- NaCu2VS4 [P-42m], on the lattice of NaCu2VSe4: vdW-DF3-opt1 effective mass of electrons 2.73 m0
- FrMnBi [P4/nmm]: DFT (PBEsol) effective mass of electrons 0.08 m0
- Ba$_{2}$La$_{2}$O$_{5}$ [P2$_{1}$/c], +1.5% biaxial strain in the (001) plane, other dimensions held: DFT (PBEsol) effective mass of electrons 0.66 m0
- SrTiO3 [I4/m]: DFT (r2SCAN) (remark: doubtful) effective mass of electrons 1.90 m0 [observed: SrTiO3 (Pm-3m): electron mass 1.8 mₑ (roughly, a density-of-states mass, at light doping, below 9 K, from the electronic specific heat, on Nb-doped single crystals)]
- high-temperature La$_{2}$WO$_{6}$, -2.25% biaxial strain in the (001) plane, other dimensions held: TASK (remark: doubtful) effective mass of electrons 1.87 m0
- BaTeBr$_{6}$ [C2/m]: DFT (r2SCAN) effective mass of electrons 0.33 m0
- ordered AlP$_{0.5}$As$_{0.5}$ [P$\bar{4}$m2]: DFT (PBEsol) effective mass of electrons 0.29 m0
- HgInTeI [P3m1]: rVV10 effective mass of electrons 0.14 m0
- ordered Mg$_{0.5}$Zn$_{0.5}$O [C2/m], +1.5% biaxial strain in the (001) plane: DFT (PBEsol) effective mass of electrons 0.26 m0
- Pb3Cd2Se5 [R-3m], +2% uniaxial strain along [11-20]: DFT (r2SCAN) effective mass of electrons 0.19 m0
- C$_{18}$H$_{16}$N$_{2}$O$_{4}$ [P$\bar{1}$], -1% biaxial strain in the (100) plane: rVV10 (remark: doubtful) effective mass of electrons 3.01 m0
- Sr$_{2}$ZrPdO$_{6}$ [Fm$\bar{3}$m]: OFR2 (remark: doubtful) effective mass of electrons 0.38 m0
- B3 beryllium telluride, +1.6% biaxial strain in the (111) plane: HLE17 effective mass of electrons 0.41 m0
- Hg8S6TeSe [Pm]: mBJ effective mass of electrons 0.06 m0
- NaLiV2Se3S [C2/m], +1.5% biaxial strain in the (001) plane: DFT (PBEsol) (remark: doubtful: the gap is so narrow that the bands may be inverted) effective mass of electrons 0.81 m0
- karrooite (magnesium dititanate) [Cmcm], -0.8% biaxial strain in the (010) plane: GFN1-xTB (tight binding) (remark: doubtful) effective mass of electrons 2.22 m0
- Zn$_{2}$Cd$_{2}$SeTe$_{3}$ [Amm2]: DFT (PBEsol) effective mass of electrons 0.06 m0
- Mg$_{2}$ZnHgSSe$_{3}$ [Pm], at 2 GPa: optB88-vdW effective mass of electrons 0.12 m0
- Cd$_{3}$Zn$_{3}$SeTe$_{5}$ [P3m1]: r2SCAN+rVV10 effective mass of electrons 0.12 m0
- rhombohedral LaAlO3 [R-3c]: DFT (PBEsol) effective mass of electrons 0.79 m0
- Al$_{5}$GaP$_{5}$As [Pmm2]: SCAN+rVV10 effective mass of electrons 0.32 m0
- Li3GaN2 [Ia-3], -3% biaxial strain in the (110) plane: SG4 effective mass of electrons 0.38 m0
- LiBaOH [P4/nmm]: DFT (PBEsol) effective mass of electrons 0.47 m0
- MgZnSn2P4O16 [C2/m]: DFT (PBEsol) effective mass of electrons 0.47 m0
- MgZn$_{3}$STe$_{3}$ [R3m]: DFT (r2SCAN) effective mass of electrons 0.20 m0
- N-diniobium pentoxide, -1.5% biaxial strain in the (100) plane: hybrid DFT (HSE06) effective mass of electrons 0.67 m0 [observed: unstrained Nb2O5 (phase not stated): electron mass 3 m_e (density-of-states)]
- BeZn3Se4 [P-43m], -3% uniaxial strain along [001]: DFT (r2SCAN) effective mass of electrons 0.16 m0
- Sb$_{2}$STe$_{2}$ [P2/m]: r2SCAN+D4 (remark: doubtful: the gap is so narrow that the bands may be inverted) effective mass of electrons 0.19 m0
- CCl$_{3}$F$_{3}$Ge [C2/m]: SOGGA11 (remark: doubtful) effective mass of electrons 2.15 m0
- Zn2SnSiP4 [I-4]: rVV10+U effective mass of electrons 0.38 m0
- C$_{8}$H$_{18}$N$_{2}$O$_{4}$ [C2/m]: rVV10 effective mass of electrons 2.52 m0
- Al$_{5}$B$_{2}$P$_{2}$As$_{5}$ [R3m]: SCAN effective mass of electrons 0.27 m0